At the DFT-PBE level, Ti₂CsCP (space group P4mm, tetragonal) shows a volume of 25.1 Å³/atom.
At the DFT (LDA) level, KCl shows a volume of 28.3 Å³/atom. Measurements on KCl (Fm-3m) find a volume of 30.94 Å³/atom (diffraction).
According to DFT-PBEsol, ordered HgSe₀.₅Te₀.₅ (space group R3m, rhombohedral) has a volume of 31.8 Å³/atom.
According to DFT (LDA), ordered Si₀.₅Sn₀.₂₅Ge₀.₂₅ (space group P31m, trigonal) has a volume of 23.1 Å³/atom.
According to DFT-PBE, AlGa₅P₅N (space group Cm, monoclinic) has a volume of 19.1 Å³/atom.
At the PET-OMAD-S (machine-learned potential) level, Al₃In₂B₃N₈ (space group Pm, monoclinic) shows a volume of 9.6 Å³/atom.
At the DFT (LDA) level, InW (space group Pm-3m) shows a volume of 17.2 Å³/atom.
At the PET-OMAD-S (machine-learned potential) level, Nb₄Ta₂C₃ (space group C2/m, monoclinic) shows a volume of 13.8 Å³/atom.
At the PET-MAD-S 1.6 (machine-learned potential) level, Al₂GaIn₂As₅ (space group Cm, monoclinic) shows a volume of 24.9 Å³/atom.
According to rVV10, GeBiSbTe4 (space group R3m) has a volume of 33.4 Å³/atom.
According to AM05, GaCo₃NbTa (space group P-6m2, hexagonal) has a volume of 12.7 Å³/atom.
At the DFT-PBE level, InScY₂N₄ (space group Cm, monoclinic) shows a volume of 13.6 Å³/atom.